* rock salt CsF (Fm-3m): HSE06 calculated electronic band gap 7.18 eV; vs expt.: band gap = 9.9 eV (rocksalt)
* Bi2O2Se (I4/mmm), -1.5% biaxial strain in the (110) plane: B1WC calculated electronic band gap 1.26 eV
* hexagonal Ge₂Ta (P6₂22): rev-vdW-DF2 calculated electronic band gap 0.00 eV; vs expt.: band gap = 0 eV (C40, a metal, no gap)
* tetragonal BaInMgPt₂ (I-4m2): LDA calculated electronic band gap 0.00 eV
* hexagonal GeHf₄InN₂ (P-6m2), fixed Hf₄InSnN₂ cell: HSE06 calculated electronic band gap 0.00 eV
* rhombohedral Ca₂GaO₆Pt (R-3), under 16 GPa pressure: r²SCAN calculated electronic band gap 0.00 eV
* tetragonal AlGa₃N₄ (I-42m), -4.5% strain applied along the [001] axis: B1WC calculated electronic band gap 3.48 eV; vs expt.: AlGa3N4 (alloy, P63mc): band gap = 3.95 eV (film, 106 nm, 300 K, spectroscopic ellipsometry)
* tetragonal Ag₅GaZr (P4/mmm): HSE06 calculated electronic band gap 0.00 eV